| formula | space group | case | theory | remark | result | measured |
|---|---|---|---|---|---|---|
| Fe2 Mn1 Ni7 Pd2 | P-4m2 | Au on the Pd site (Au_Pd), sublattice concentration 1/8 | r2SCAN meta-GGA | - | ΔE_sub 0.37 eV | - |
| FeSb2Se4 | P-1 | Br substituting for Se (site 2 of 4), 1 in 16 | PBEsol+DMFT | not the ground state; doubtful: the cells may differ in a second way, such as a distortion that only some of them made, so their differences needn't come from the stated change | largest screened d-shell local moment in the paramagnetic phase 3.093 μB; instantaneous d-shell moment (maximum over sites) 3.187 μB | - |
| Co1 Ni2 Pt3 | C2/m | neutral Pt on the Ni site (Pt_Ni) (site 3 of 3), 36-atom host supercell | BEEF-vdW | - | average DOS within approximately ±0.4 eV of the Fermi level 1.268 states/eV per atom; spin polarisation near the Fermi level -45.24 %; total spin magnetic moment of the cell 26.32 μB; maximum spin magnetic moment on a single atom 1.954 μB | - |
| As2 Ga2 In1 Sb1 | Cm | (010)-oriented surface, 8.4-Å-thick slab | HSE06 hybrid DFT | - | CBM depth below vacuum 3.68 eV | - |
| Nb1 O5 V1 | Pnma | Mn on the vanadium site (Mn_V), sublattice concentration 1/4 | DFT (PBEsol) | - | ΔE_sub 3.80 eV | - |
| Hf1 Ni6 Ta1 | P-6m2 | Pt on the Ni site (Pt_Ni) (site 1 of 2), sublattice concentration 1/18 | HISS | - | average DOS within approximately ±0.4 eV of the Fermi level 0.253 states/eV per atom | - |
| SrAgCu2Sb2 | P-3m1 | (10-10) surface, 3.8 Å film | DFT (PBEsol) | - | average DOS within approximately ±0.2 eV of the Fermi level 0.452 states/eV per atom | - |
| As1 Ga4 N1 P2 | Pmm2 | neutral vacancy on the As sublattice (V_As), 32-atom host supercell, chemical potentials taken from the elemental phases | r2SCAN+SOC | - | E_form 2.55 eV | - |
| Hf4AuC2S | P-6m2 | N substituting for C, 1 in 8 | HSE06 hybrid DFT | doubtful: it includes the strain energy of another functional's geometry | ΔE_sub -1.21 eV | - |
| Ba2 Br3 I3 Pb1 | P-62m | - | PET-OMat-S+D3(BJ) (machine-learned potential) | - | ΔH_f -1.92 eV/atom | - |
| Li2 Se4 Sn1 Zn1 | Pc | S on the Se site (S_Se) (site 2 of 4), sublattice concentration 1/16 | DD-RSH-CAM+SOC | - | calculated widest DOS gap near the Fermi level E_F 3.098 eV; calculated energy of the lowest unoccupied state relative to the highest occupied state 3.098 eV | undoped Li2 Se4 Sn1 Zn1 (Pc): band gap = 2.0 eV (powder, diffuse reflectance) |
| Y8AsP3Te4 | R-3m | La substituting for Y (next to 1 As, 2 P and 3 Te), 1 in 16 | HSE06 hybrid DFT | - | ΔE_sub -0.07 eV | - |
| Fe1 Sc5 Zn4 | P4/mmm | (110)-oriented surface, 6.8-Å-thick slab | HSE06 hybrid DFT | - | average DOS within approximately ±0.2 eV of the Fermi level 0.559 states/eV per atom; spin polarisation near the Fermi level -0.77 %; maximum spin magnetic moment on a single atom 2.718 μB | - |
| Hg1 S1 Se2 Zn2 | Imm2 | - | DFT (PBEsol) | - | reciprocal of the direction-averaged inverse hole effective mass 0.124 m0; VRH shear modulus G 23.55 GPa; Young's modulus (Voigt–Reuss–Hill average) 62.89 GPa; polycrystalline Poisson's ratio ν (Hill average) 0.335; polycrystalline longitudinal sound velocity 3.913 km/s | - |
| PrTeCl | P4/nmm | - | SCAN+rVV10 | - | maximum spin magnetic moment on a single atom 1.957 μB | - |
| TiAl7 | Fm-3m | - | HSEsol | - | average DOS within approximately ±0.4 eV of the Fermi level 0.508 states/eV per atom | - |